Calculated properties

orthorhombic Nb4TaN5 (Amm2, No. 38), (001)-plane biaxial strain: +1.5%; DFT (PBEsol); density of states N(E) averaged over approximately E_F ± 0.2 eV: 0.090 states/eV per atom; strain-induced change in total energy: 10.88 meV atom⁻¹; half-trace of the in-plane stress tensor (compression negative): 10.92 GPa
orthorhombic TiPbO4 (Cmmm, No. 65), (001)-plane biaxial strain: +1.2%; PET-MAD-S 1.6 (machine-learned potential); strain-induced change in total energy: 2.846 meV atom⁻¹; half-trace of the in-plane stress tensor (compression negative): 3.083 GPa
hexagonal MoNbN2Br2 (P-6m2, No. 187); DFT (PBEsol); a: 3.131 angstrom; lattice parameter c: 10.87 angstrom; mass per unit volume: 6.776 g/cm3; average nearest-neighbor distance: 2.359 angstrom
Cs4SnS4 (P-43m), +2.4% biaxial strain in the (001) plane; DFT (PBEsol) (remark: without LO-TO splitting); maximum zone-center phonon frequency (no LO-TO splitting): 317 cm⁻¹
cubic double perovskite TaBiBa2O6; DFT (PBEsol); a: 8.589 angstrom; mass per unit volume: 7.973 g/cm3; average nearest-neighbor distance: 2.229 angstrom; shortest Bi–X distance (X in the first shell): 2.308 angstrom; largest Bi–ligand distance in the first coordination shell: 2.308 angstrom
SnSiO4 (Pc); DFT (PBEsol) (remark: without LO-TO splitting); maximum zone-center phonon frequency (no LO-TO splitting): 1048 cm⁻¹
CsCl-type AlRh, at a pressure of 7.5 GPa; DFT (PBE); atomic volume: 13.1 Å³ per atom
LaPd5 (P6/mmm), +3% biaxial strain in the (0001) plane; PET-MAD-S 1.6 (machine-learned potential); atomic volume: 19.1 Å³ per atom; vs measured: unstrained LaPd5 (P6/mmm): volume 17.97 Å³/atom (diffraction)
alpha-GeSe; DFT (LDA); orientationally averaged effective hole mass (harmonic average): 1.323 m₀
shandite-type Ni3Sn2S2 (R-3m), +0.5% biaxial strain in the (10-10) plane; DFT (PBEsol); lattice parameter c: 13.11 angstrom; mass per unit volume: 7.135 g/cm3; average nearest-neighbor distance: 2.316 angstrom; shortest Sn–X distance (X in the first shell): 2.682 angstrom; largest Sn–ligand distance in the first coordination shell: 2.871 angstrom; out-of-plane strain ε_⊥ for the (10-10) orientation: -0.479 %; vs measured: unstrained Ni3Sn2S2 (R-3m): a = 5.461, c = 13.188 Å; unstrained Ni3Sn2S2 (rhombohedral, R-3m): density 6.97 g/cm³ (calculated from X-ray cell)
hexagonal Al2CuAg (P-6m2, No. 187); EAM (force field) (remark: doubtful: it relaxed to a cell whose proportions differ from the given one's by over 8%; without LO-TO splitting); maximum zone-center phonon frequency (no LO-TO splitting): 275 cm⁻¹
ReMoS3Se, 2D sheet, ε_biax = +0.5% in plane; DFT (PBEsol) (remark: doubtful); work function: 4.24 eV
tetragonal Pt2Co3Mn3 (P4mm, No. 99), [110] axis strained uniaxially by +2.4%; PET-OMat-S (machine-learned potential) (remark: not the ground state); strain-induced change in total energy: 4.049 meV atom⁻¹; uniaxial normal stress (compression negative): 4.038 GPa
monoclinic AlInCu2O4 (C2/m, No. 12), +1% biaxial strain parallel to (010), zero out-of-plane strain; DFT (PBEsol); average nearest-neighbor distance: 1.904 angstrom; shortest O–X distance (X in the first shell): 1.855 angstrom; largest O–ligand distance in the first coordination shell: 2.204 angstrom
rhombohedral NbTaNa2O6 (R3, No. 146), (0001)-plane biaxial strain: -3%; SevenNet-0+D3(BJ) (machine-learned potential); strain-induced change in total energy: 16.05 meV atom⁻¹; half-trace of the in-plane stress tensor (compression negative): -7.161 GPa
marcasite-type RuSb2, (100)-plane biaxial strain: -0.75%; DFT (PBEsol); strain-induced change in total energy: 1.804 meV atom⁻¹; half-trace of the in-plane stress tensor (compression negative): -1.803 GPa